Calculated properties

[LDA] MgCdS2 (P3m1): calculated lowest direct band-gap energy E_dir = 1.745 eV
[PBE+SOC] NbW2MoSi8 (P2/m): density of states N(E) averaged over approximately EF ± 0.4 eV = 0.212 states/eV per atom
[r²SCAN] NiMn (P4/mmm), [001] axis strained uniaxially by +0.75%: net spin moment = 0.00 μB per atom
[r²SCAN] rock-salt lithium chloride (Fm-3m), at 1.5 gigapascals: average volume per atom = 15.9 Å3/atom; vs experiment: LiCl (Fm-3m) at ambient pressure: volume 17.00 Å³/atom (diffraction)
[PET-MAD-S 1.6 (machine-learned potential)] Hf3ZrO8 (Pmm2), +1.6% biaxial strain in the (100) plane: E(ε) − E(0) = 5.318 meV atom⁻¹, direction-averaged in-plane stress σip (positive for tension) = 4.523 GPa
[MACE-MPA-0 (machine-learned potential)] Ag2SiTeO6 (R3), +3.6% biaxial strain in the (0001) plane: E(ε) − E(0) = 26.75 meV atom⁻¹, direction-averaged in-plane stress σip (positive for tension) = 9.050 GPa
[PBE] H4MnO2Cl2 (C2/m) (remark: doubtful): calculated band gap Eg = 1.94 eV
[SCAN] LiAgTaNbO6 (R3): calculated band gap Eg = 2.49 eV
[PET-MAD-S 1.6 (machine-learned potential)] hexagonal zinc telluride (P63mc), +1.5% biaxial strain parallel to (0001): average volume per atom = 29.2 Å3/atom; vs experiment: unstrained ZnTe (P63mc): volume 27.59 Å³/atom (diffraction)
[PET-OMat-S (machine-learned potential)] TaSiC2 (P3m1): bulk elastic modulus = 194 GPa
[LDA] PbZnTe2 (P3m1) (remark: doubtful: the gap is so narrow that the bands may be crossed or inverted): calculated lowest direct band-gap energy E_dir = 0.775 eV
[PBE] indium monoselenide, ultrathin sheet: E_vac − E_VBM = 5.95 eV
[PET-OMAD-S (machine-learned potential)] Ge2Si (Cmcm): ΔEf = 0.01 eV/atom
[PBE] Rb5AuSe3 (P-62m), lattice fixed to that of Rb5AgSe3 (remark: doubtful): directional harmonic mean hole mass ⟨1/mh*⟩⁻¹ = 2.545 m₀
[LDA] PtCu2Al (Cmmm): density of states N(E) averaged over approximately EF ± 0.2 eV = 0.378 states/eV per atom, mean magnitude of the group velocity on the Fermi surface = 6.550 10⁵ m/s
[WC] YSc2In3N6 (C2/m): calculated lowest direct band-gap energy E_dir = 0.327 eV
[PBEsol] hexagonal InGaO3 (P63/mmc), [0001] axis strained uniaxially by +1.5%: E(ε) − E(0) = 1.365 meV atom⁻¹, uniaxial stress (tension positive) = 2.955 GPa
[HSEsol] Ag3Bi2SbS6 (P-3m1): calculated band gap Eg = 0.70 eV
[PET-OMat-S (machine-learned potential)] Pb2SbBr (P3m1): average volume per atom = 39.7 Å3/atom
[BLYP] Ni3Cu (R-3m): net spin moment = 0.40 μB per atom
[GLLB-SC] MgZn7O8 (Pm), [001] axis strained uniaxially by -0.5%: calculated lowest direct band-gap energy E_dir = 2.655 eV
[PBE] ThCr2Si2-type LaCo2P2 (I4/mmm): net spin moment = 0.18 μB per atom; vs experiment: net moment 0.184 μB/atom (at 2 K, from Arrott plots of the magnetisation, on a single crystal)
[PBE] KAs4O6I (P6/mmm): calculated lowest direct band-gap energy E_dir = 2.811 eV
[PBE] Ru2Co2PtAl5 (P4mm), [001] axis strained uniaxially by +2.4%: net spin moment = 0.03 μB per atom